TiGa (#221) / PBEsol / volume per atom 15.3 Å^3/atom
Li (Fm-3m) / revPBE / DOS within ~0.2 eV of E_F 0.499 states/eV per atom / avg. Fermi velocity v_F 8.051 10⁵ m/s
InAl2P2Sb (#119) / PBEsol (remark: without LO-TO splitting) / highest-frequency Γ mode without LO–TO splitting 395 cm^-1
zinc-blende BP (#216), at 12 GPa / GW (G0W0 from PBE) / calculated E_g^dir 4.365 eV; vs expt.: BP (F-43m): smallest direct gap 4.25 eV (film, photo- and electroreflectance)